First-principles data

| Compound | Space group | System | Method | Result | expt. |
|---|---|---|---|---|---|
| rhombohedral Sr₂N | No. 166 | - | DFT-PBEsol | a-axis length 3.798 angstrom; c 20.70 angstrom | a = 3.857, c = 20.696 Å (anti-CdCl2 type, neutron powder diffraction) |
| rhombohedral VO | No. 166 | Ti(V) defect, 1-in-16 replacement | DFT-PBE | a-axis length 3.187 angstrom; c 6.569 angstrom; mean dopant–neighbour distance over the 6 closest atoms 2.193 angstrom; ΔV/V (per-atom volumes) 0.230 % | - |
| trigonal HfZrTiN₃ | No. 156 | - | DFT-r2SCAN | a-axis length 3.158 angstrom; c 7.693 angstrom | - |
| LiNaAg2O2 | C2/c | Pb substituting for Li, 1 in 4 | DFT-PBE | a-axis length 11.73 angstrom; cell length b 5.989 angstrom; c 6.042 angstrom; mean dopant–neighbour distance over the 4 closest atoms 2.500 angstrom; ΔV/V (per-atom volumes) 5.790 % | - |
| δ′-NbN | No. 194 | Ta(Nb) defect, 25% Ta doping | DFT-PBEsol | a-axis length 2.955 angstrom; c 5.521 angstrom; mean dopant–neighbour distance over the 6 closest atoms 2.188 angstrom; ΔV/V (per-atom volumes) -0.042 % | - |
| GeSi3 | P-4m2 | Ga substituting for Ge, 1 in 8 | DFT-PBEsol | a-axis length 3.887 angstrom; c 5.505 angstrom; ΔV/V (per-atom volumes) 0.139 % | - |
| Li2MnO2 | P-3m1 | N substituting for O, 8.33% N | DFT-PBEsol | a-axis length 3.159 angstrom; c 5.224 angstrom; mean dopant–neighbour distance over the 7 closest atoms 2.071 angstrom; ΔV/V (per-atom volumes) -0.723 % | - |
| B3PSb2 | P3m1 | under +1% of biaxial strain in the (0001) plane ({111} on the underlying cubic axes) | DFT-PBEsol | a-axis length 3.580 angstrom; c 8.653 angstrom | - |
| rhombohedral TiNbRu₄Al₂ | No. 166 | - | DFT-PBEsol | a-axis length 4.297 angstrom; c 21.05 angstrom; density 8.869 g/cm3; average nearest-neighbor distance 2.611 angstrom; shortest interatomic distance d_min 2.595 angstrom | - |
| rhombohedral Ge₅Si₉ | No. 160 | - | DFT-PBEsol | a-axis length 3.897 angstrom; c 66.79 angstrom | - |
| Rh2O3 | R-3c | - | DFT-PBEsol | a-axis length 5.139 angstrom; c 13.90 angstrom; density 7.956 g/cm3; average nearest-neighbor distance 2.032 angstrom; shortest interatomic distance d_min 2.032 angstrom | a = 5.13, c = 13.85 Å (powder), density = 8.2 g/cm³ (hexagonal, 298 K) |
| tetragonal ordered Ge₂.₅Si₀.₅N₄ | No. 82 | C(N) defect (next to 3 Ge), 1-in-16 replacement | DFT-PBEsol | a-axis length 6.799 angstrom; c 6.736 angstrom; mean dopant–neighbour distance over the 3 closest atoms 1.889 angstrom; ΔV/V (per-atom volumes) 1.045 % | - |
| monoclinic MoSn₂S₆ | No. 12 | - | rev-vdW-DF2 | a-axis length 13.03 angstrom; cell length b 3.531 angstrom; c 8.575 angstrom; density 4.508 g/cm3; average nearest-neighbor distance 2.485 angstrom; conventional unit-cell parameter β 101.0 degrees | - |
| trigonal ordered In₀.₅Ga₀.₅As | No. 156 | - | DFT-PBE | a-axis length 4.210 angstrom; c 13.91 angstrom | - |
| tetragonal Ni₆GaSi | No. 123 | Co(Ni) defect (next to 4 Ga and 8 Ni), 1-in-24 replacement | DFT-PBEsol | a-axis length 3.495 angstrom; c 6.997 angstrom; mean dopant–neighbour distance over the 12 closest atoms 2.498 angstrom; ΔV/V (per-atom volumes) 0.043 % | - |
| trigonal SnGe₂SeTe₂ | No. 156 | S(Te) defect (3-fold site), 1-in-8 replacement | DFT-PBE | a-axis length 4.203 angstrom; c 10.94 angstrom; mean dopant–neighbour distance over the 3 closest atoms 2.527 angstrom; ΔV/V (per-atom volumes) -1.889 % | - |
| Mg2Pb4S5Se | P3m1 | Au substituting for Pb (site 2 of 4), 1 in 12 | DFT-r2SCAN | a-axis length 3.980 angstrom; c 20.68 angstrom; mean dopant–neighbour distance over the 6 closest atoms 2.950 angstrom; ΔV/V (per-atom volumes) -1.275 % | - |
| rhombohedral CaNiH₃ | No. 166 | Mg(Ca) defect, 1-in-7 replacement | DFT-PBEsol | a-axis length 4.886 angstrom; c 5.993 angstrom; mean dopant–neighbour distance over the 12 closest atoms 2.446 angstrom; ΔV/V (per-atom volumes) -2.023 % | - |
| TaSiC2 | R3m | Sb substituting for Si, 1 in 16 | DFT-PBEsol | a-axis length 3.198 angstrom; c 16.66 angstrom; mean dopant–neighbour distance over the 4 closest atoms 2.162 angstrom; ΔV/V (per-atom volumes) 1.226 % | - |
| orthorhombic TlVO₃ | No. 57 | - | DFT-PBEsol | a-axis length 5.168 angstrom; cell length b 10.96 angstrom; c 5.761 angstrom | a = 5.16, b = 11.22, c = 5.73 Å (X-ray diffraction, on the paper's own axes) |
| HfSTe | - | free-standing 2D crystal | DFT-PBE | a-axis length 3.790 angstrom; average nearest-neighbor distance 2.665 angstrom; vertical distance between the top and bottom atoms 3.209 angstrom; average distance from S to its 3 nearest neighbors 2.544 angstrom | - |
| tetragonal Li₂PbTa₂O₇ | No. 139 | Zn(Li) defect, 1-in-4 replacement | DFT-PBEsol | a-axis length 3.982 angstrom; c 18.02 angstrom; mean dopant–neighbour distance over the 4 closest atoms 2.007 angstrom; ΔV/V (per-atom volumes) 0.620 % | - |
| trigonal SnSi₅C₆ | No. 156 | Ga(Si) defect (site 1 of 5), 1-in-15 replacement | DFT-PBE | a-axis length 3.183 angstrom; c 15.77 angstrom; mean dopant–neighbour distance over the 4 closest atoms 2.052 angstrom; ΔV/V (per-atom volumes) 0.983 % | - |
| rhombohedral Hf₂CN | No. 166 | - | DFT-PBEsol | a-axis length 3.222 angstrom; c 15.79 angstrom | - |